Task: estimate the LDA result for a sheet of InGaSSe (remark: doubtful).
Answer: electron affinity χ 4.05 eV

Q: What does r²SCAN give for the hafnium orthosilicate (010) surface (space group Cmmm) (6.5 Å film)?
A: The calculated direct band gap is 2.659 eV.

Q: What does LDA give for a sheet of TaSnSe4 (space group P2/m) (2 layers)?
A: The work function Φ is 5.54 eV.

Task: estimate the PBE+D3(BJ) result for As substituting for Se (site 3 of 5) in WMo3S3Se5 (space group P3m1) (6.67% As).
Answer: unit-cell edge length a 3.230 angstrom, unit cell dimension c 24.74 angstrom, mean distance between the dopant and its 3 nearest neighbours 2.527 angstrom and atomic volume change ΔΩ/Ω_0 -0.801 %

Task: estimate the r²SCAN result for Ni2Cu2N (space group P4/mmm).
Answer: max. atomic spin moment m_s 0.525 Bohr magnetons

Task: estimate the PBEsol result for the TiNbSi4 (010) surface (space group Amm2) (5.3 Å film).
Answer: N(E) within ~0.2 eV of E_F 0.684 states/eV per atom

Task: estimate the PBE result for a neutral Sn-on-Pb antisite in Pb2TiSnO6 (space group Amm2) (30-atom cell, from the pure elements).
Answer: formation energy E_f 0.13 eV

Q: What does rev-vdW-DF2 give for a neutral O interstitial in SnGeO2 (space group P4/nmm) (32-atom cell)?
A: The maximum displacement of a host atom from its unrelaxed position is 0.311 angstrom.

Task: estimate the PBE result for a neutral chlorine vacancy (next to 2 Br, 4 Cl, 4 Cs and 4 Rb) in Cs2Rb2Cl3Br (space group Pmm2) (under +0.8% of biaxial strain in the (100) plane ({110} on the underlying tetragonal axes), 32-atom cell, from the pure elements).
Answer: formation energy E_f 4.38 eV

Q: What does PBE give for DyLaRu6B3C (space group P-6m2)?
A: The N(E) within ~0.4 eV of E_F is 0.925 states/eV per atom, the degree of spin polarisation around E_F is -30.66 % and the max. atomic spin moment m_s is 4.668 Bohr magnetons.

Q: What does MACE-MPA-0 (machine-learned potential) give for neutral sulfur on the molybdenum site in TiMoS4 (space group P-6m2) (24-atom cell, from the pure elements) (remark: doubtful: it includes the strain energy of another functional's geometry)?
A: The formation energy E_f is 5.28 eV.

Task: estimate the LDA result for a sheet of orthorhombic germanium monoselenide (2 layers).
Answer: IP 4.78 eV
When GeSe (orthorhombic layered, Pnma) is measured, the ionisation energy is 5.48 eV (XPS).

Task: estimate the PBE result for InAlPSb (space group P3m1).
Answer: N(E) within ~0.2 eV of E_F 0.071 states/eV per atom

Task: estimate the PBE result for lead on the silver site in AgBS2 (space group I-42d) (12.5% Pb).
Answer: unit-cell edge length a 5.610 angstrom, unit cell dimension c 8.509 angstrom, mean distance between the dopant and its 4 nearest neighbours 2.761 angstrom and atomic volume change ΔΩ/Ω_0 2.217 %

Task: estimate the r²SCAN result for the perovskite barium zirconium trisulfide (100) surface (10.6 Å film).
Answer: calculated band gap E_g 1.28 eV
In the lab, bulk BaZrS3 (distorted perovskite, Pnma) shows a band gap of 1.85 eV (ceramic, optical measurement).

Q: What does PW91 give for a (100) film of Pt2GeSi (about 8 Å thick ({110} on the underlying tetragonal axes))?
A: The work function Φ is 4.97 eV.